* HfZr₃Se₈ (R3̄m): DFT (LDA) density of states within about 0.4 eV of the Fermi energy 0.410 states/eV per atom
* Al₂SbAs (P3m1), with the lattice vectors of Ga₂SbAs: DFT-PBE calculated band gap Eg 0.26 eV
* As₂Sb₂Se₃Te₃ (Cm), pressurized to 4.5 GPa: HSE03 (remark: doubtful: the step to a band edge, which was taken from another method's bands, may not hold here) calculated band gap Eg 0.00 eV
* Al₅As₄Sb (I4̄m2): GFN1-xTB (tight binding) cell volume per atom 22.4 Å^3/atom
* ZrNiGe₂ (Pmn2₁): DFT-PBEsol cell volume per atom 15.8 Å^3/atom
* antiperovskite Lu₃InN (Pm3̄m): DFT-PBE cell volume per atom 20.5 Å^3/atom [experiment: volume 20.39 Å³/atom (diffraction)]
* Sn₂Ge₂SeTe₃ (Pm): rev-vdW-DF2 (remark: doubtful: two programs disagree under rev-vdW-DF2) calculated band gap Eg 0.23 eV
* Sb₅As₃ (Cm): DFT-PBE avg. NN distance at the As site (6 neighbors) 3.105 angstrom